Task: estimate the r2SCAN meta-GGA result for Ta<sub>3</sub>ZrSi<sub>4</sub>C<sub>8</sub> in P1, no. 1.
Answer: calculated density 7.271 g/cc, nearest-neighbor distance averaged over all atoms 1.936 Å, unit-cell parameter a 5.856 Å, b-axis lattice constant 5.949 Å, lattice constant c 6.541 Å and mean interatomic distance between tantalum and its 5 nearest neighbouring atoms 2.189 Å

Q: What does DFT (PBEsol) give for InCuAg<sub>2</sub>S<sub>4</sub> in I-4, no. 82?
A: The formation energy is -0.24 eV per atom.

Q: What does r2SCAN meta-GGA give for Ta<sub>2</sub>LiKO<sub>6</sub> in R3, no. 146?
A: The m<sub>e</sub>* is 0.89 m0.

Task: estimate the SCAN result for VGeO4 in I41md.
Answer: maximum site-projected spin moment 1.016 Bohr magnetons and 50th-percentile optical transition energy 5.463 eV

Q: What does PET-OMat-S (machine-learned potential) give for a V<sub>La</sub><sup>0</sup> center in Pt<sub>3</sub>RuLa<sub>2</sub>As<sub>4</sub> in P-4m2, no. 115 (30-atom cell, from the pure elements)?
A: The defect formation energy is 3.71 eV.

Task: estimate the DFT (PBEsol) result for a neutral O interstitial in Pd5Si in Cmcm (36-atom cell).
Answer: N(E) within ~0.4 eV of E<sub>F</sub> 0.705 states/eV per atom

Task: estimate the PET-OMat-S (machine-learned potential) result for a Co<sub>Ni</sub> center (12-fold site) in Cu<sub>6</sub>Ni<sub>6</sub>La in C2/m, no. 12 (1 in 12).
Answer: substitutional energy 0.47 eV

Task: estimate the HSE06+D3(BJ) result for Pd3Nb6S16Br2 in P1 (far pair).
Answer: N(E) within ~0.4 eV of E<sub>F</sub> 0.171 states/eV per atom

Task: estimate the r2SCAN+SOC result for the (100) surface plane of IrZrSi in Pnma, no. 62 (13.0 Å film).
Answer: theoretical E<sub>gap</sub> 0.00 eV
In experiments on bulk IrZrSi (Pnma), the band gap is 0 eV (a metal, no gap).

Task: estimate the r2SCAN meta-GGA result for the (100) surface plane of In<sub>5</sub>Hf<sub>2</sub> in P4/mbm, no. 127 (10.2 Å film).
Answer: N(E) within ~0.2 eV of E<sub>F</sub> 0.649 states/eV per atom

Task: estimate the DFT (PBEsol) result for BiSn<sub>2</sub>Au in R3m, no. 160.
Answer: formation energy -0.05 eV per atom

Task: estimate the r2SCAN meta-GGA result for W<sub>6</sub>Ta in R-3, no. 148.
Answer: N(E) within ~0.2 eV of E<sub>F</sub> 0.349 states/eV per atom

Task: estimate the r2SCAN meta-GGA result for As substituting for S (next to 2 Hg, 1 Mg and 1 Zn) in Mg2Hg2ZnS5 in Cm (1 in 15).
Answer: substitutional energy 2.29 eV

Q: What does DFT-LDA give for the (11-20) surface plane of CuUGe in P-6m2, no. 187 (10.2 Å film)?
A: The N(E) within ~0.2 eV of E<sub>F</sub> is 2.848 states/eV per atom, the spin polarization around the Fermi energy is 69.92 % and the maximum site-projected spin moment is 2.048 Bohr magnetons.

Task: estimate the HSE06 hybrid DFT result for the (110) surface plane of ZnCaBa in P4/mmm, no. 123 (10.9 Å film).
Answer: E<sub>vac</sub> − E<sub>F</sub> 2.62 eV

Q: What does DFT-LDA give for a Zn<sub>Ga</sub> center (site 1 of 3) in Ga<sub>5</sub>InP<sub>4</sub>As<sub>2</sub> in C222, no. 21 (1 in 10) (remark: doubtful: it includes the strain energy of another functional's geometry)?
A: The substitutional energy is 0.75 eV.

Task: estimate the TASK result for the (11-20) surface of RaSnF6 in R-3 (11.3 Å film).
Answer: valence band maximum below the vacuum level 9.67 eV

Q: What does DFT (PBEsol) give for a V<sub>Si</sub><sup>0</sup> center (4-fold site) in Ga<sub>4</sub>ZnBa<sub>2</sub>Si<sub>3</sub> in P-4m2, no. 115 (30-atom cell, from the pure elements)?
A: The defect formation energy is 0.15 eV.

Task: estimate the DFT-LDA result for the (010) surface plane of Cd3SSeTe in Cc (7.5 Å thick layer).
Answer: theoretical minimum direct band gap 1.323 eV

Q: What does r2SCAN meta-GGA give for an Ag<sub>Cu</sub> center in CuRhZrSi<sub>2</sub> in I-4m2, no. 119 (1 in 5)?
A: The unit-cell parameter a is 3.799 Å, the lattice constant c is 10.37 Å, the mean dopant–neighbour distance over the 8 closest atoms is 2.594 Å and the change in cell volume per atom is 1.683 %.

Q: What does DFT (PBEsol) give for SrGaSiH in P3m1?
A: The formation energy is -0.45 eV per atom.

Q: What does HSE06+D3(BJ) give for a Sb<sub>I</sub><sup>0</sup> center in SbTeI in C2/m, no. 12 (36-atom cell)?
A: The theoretical maximum gap around the Fermi energy is 0.801 eV and the theoretical HOMO-LUMO gap is 0.801 eV.
When undoped SbTeI (phase not stated) is measured, the optical gap is 1.25 eV (along c, light polarised E parallel to c).

Q: What does DFT (PBEsol) give for Ta3Mo2Fe in P4/mmm?
A: The mean atomic volume is 15.6 Å³ per atom.

Task: estimate the r2SCAN+SOC result for W<sub>9</sub>V<sub>2</sub>Nb in Immm, no. 71.
Answer: E<sub>mix</sub> (ref. VW<sub>3</sub> and NbW<sub>3</sub>, both Fm-3m) 9.692 meV atom⁻¹